First-principles data

Within PET-OMAD-S (machine-learned potential), Zr3Ga2 (P4/mbm) is found to have a volume per atom of 19.4 Å3/atom. In the lab, it shows a volume of 19.94 Å³/atom (diffraction).
Within PBEsol, SiO2 (I4/mmm) is found to have an a of 8.977 Å, a c-axis lattice parameter of 5.255 Å, a mass per unit volume of 1.885 g/cm3, an average nearest-neighbor distance of 1.611 Å, a minimum distance from O to its nearest neighbors of 1.608 Å and a longest O–X distance (X = first-shell neighbor) of 1.615 Å. Experimentally, SiO2 (amorphous, fused quartz fiber) has a density of 2.2 g/cm³.
Within PBE, YSc2In2N5 (#8) is found to have an a of 10.94 Å, a lattice parameter b of 3.313 Å, a c-axis lattice parameter of 8.063 Å, a mass per unit volume of 6.206 g/cm3, an average nearest-neighbor distance of 2.285 Å and an interaxial angle β in the conventional cell of 118.8 °.
Within HSE06@PBE, AlB7N8 (#35) (-1.5% [100] uniaxial strain) is found to have a calculated E_gap of 5.37 eV.
Within PBE, Sc3In3AlN7 (#8) is found to have an electron band mass of 0.48 m_e.
Within r2SCAN+rVV10, GaBN2 (#187) (remark: doubtful) is found to have a reciprocal of the direction-averaged inverse hole effective mass of 0.521 m_e.
TiSiO4 (titanium orthosilicate) (#22) was studied in SevenNet-0+D3(BJ) (machine-learned potential) (remark: without LO-TO splitting), where its highest optical phonon frequency at Γ equals 1099 cm⁻¹.
ZrSi2O6 (#15) was studied in rigid-ion Morse (force field), where its wavenumber of the lowest-lying optical phonon at the Brillouin zone centre (negative if imaginary) equals 139.3 cm⁻¹.
A two-dimensional (2D) nanosheet of Sn3Se4S2 (ΔL/L0 = +2% along the in-plane direction orthogonal to a shortest lattice vector, other dimensions clamped) was studied in r²SCAN, where its calculated E_gap equals 1.28 eV.
Within MACE-MPA-0 (machine-learned potential), Ru2Ni5Ge2Si2 (#156) is found to have a heat of formation of -0.27 eV per atom.
Sn2GeSi7 (Imm2) (+1.5% shear strain between [001] and [100]) was studied in PET-MAD-S 1.6 (machine-learned potential), where its energy relative to the unstrained structure equals 0.785 meV/atom and its tangential stress equals 0.754 GPa.
Within optB86b-vdW, ordered KLi4Ta0.5Nb0.5O5 (#1) (biaxially strained by +1.6% in the (010) plane, cell otherwise fixed) (remark: doubtful) is found to have a reciprocal of the direction-averaged inverse hole effective mass of 2.342 m_e.